First-principles data

According to DFT (r2SCAN), LaGeS3 [P21/c] (remark: without LO-TO splitting) has a highest Γ-point phonon frequency of 417 1/cm. At the r2SCAN+rVV10 level, tetragonal rubidium hexabromotellurate (remark: without LO-TO splitting) shows a highest Γ-point phonon frequency of 192 1/cm. According to r2SCAN+rVV10, Mg2AuGaSe4 [I-42m] (remark: has imaginary modes; without LO-TO splitting) has a highest Γ-point phonon frequency of 290 1/cm. At the DFT (r2SCAN) level, CsAs3O8 [C2/c] (remark: without LO-TO splitting) shows a highest Γ-point phonon frequency of 874 1/cm. According to r2SCAN+U, helvite (Be3Mn4Si3O12S) (remark: without LO-TO splitting) has a highest Γ-point phonon frequency of 1017 1/cm. According to r2SCAN+U, Ca2NbVO6 [P21/c] (remark: without LO-TO splitting) has a highest Γ-point phonon frequency of 785 1/cm. According to r2SCAN+rVV10, Cs3Bi2Cl9 [P-3m1] (remark: without LO-TO splitting) has a highest Γ-point phonon frequency of 291 1/cm. According to r2SCAN+U, NiPd3O6 [Cmmm] (remark: has imaginary modes; without LO-TO splitting) has a highest Γ-point phonon frequency of 743 1/cm. According to DFT (r2SCAN), Li6ZnO4 [P42/nmc] (remark: without LO-TO splitting) has a highest Γ-point phonon frequency of 696 1/cm. At the DFT (r2SCAN) level, HfAuAl [F-43m] (remark: without LO-TO splitting) shows a highest Γ-point phonon frequency of 259 1/cm. At the DFT (r2SCAN) level, Cu2HgSiSe2S2 [C2] (remark: without LO-TO splitting) shows a highest Γ-point phonon frequency of 483 1/cm. According to DFT (r2SCAN), MgCdPu2O8 [Cmmm] (remark: without LO-TO splitting) has a highest Γ-point phonon frequency of 699 1/cm. At the r2SCAN+U level, Bi2NiGaO6 [R3] (remark: without LO-TO splitting) shows a highest Γ-point phonon frequency of 619 1/cm. According to r2SCAN+rVV10, brucite magnesium dihydroxide (remark: has imaginary modes; without LO-TO splitting) has a highest Γ-point phonon frequency of 3824 1/cm. In experiments on Mg(OH)2 (P-3m1), the highest zone-centre phonon is 3650 cm⁻¹ (layered 1T brucite type, Raman spectroscopy). At the DFT (r2SCAN) level, La2OSe2 [P21/c] (remark: without LO-TO splitting) shows a highest Γ-point phonon frequency of 413 1/cm. According to r2SCAN+rVV10, RhOF [Pmmn] (remark: without LO-TO splitting) has a highest Γ-point phonon frequency of 613 1/cm.